{"formula": "tetragonal FeVO4", "sg": "I4_1md, no. 109", "xc": "r2SCAN+rVV10", "calculated Eg^dir [eV]": 0.84, "experiment": "FeVO4 (phase I, P-1): band gap 2.1 eV"}
{"formula": "rhombohedral Y2GeI2", "sg": "R-3m, no. 166", "xc": "r2SCAN+rVV10", "calculated Eg^dir [eV]": 0.78}
{"formula": "tetragonal CsNbO3", "sg": "P4mm, no. 99", "xc": "HSE06", "calculated Eg^dir [eV]": 3.99}
{"formula": "tetragonal BeCN2", "sg": "I-42d, no. 122", "xc": "HSE06", "calculated Eg^dir [eV]": 5.85}
{"formula": "triclinic SnS4", "sg": "P1, no. 1", "xc": "r2SCAN+rVV10", "calculated Eg^dir [eV]": 1.03}
{"formula": "orthorhombic AgBaLaTe3", "sg": "Cmcm, no. 63", "xc": "HSE06", "calculated Eg^dir [eV]": 1.86}
{"formula": "orthorhombic LaLuO3", "sg": "Cmcm, no. 63", "xc": "HSE06", "calculated Eg^dir [eV]": 3.99, "ρ_calc [g cm⁻³]": 8.39, "experiment": "LaLuO3 (Pnma): optical gap 5.6 eV (at an unstated temperature, on a single crystal)"}
{"formula": "NiMn7O12", "sg": "C2/c", "xc": "r2SCAN+U", "calculated Eg^dir [eV]": 0.73}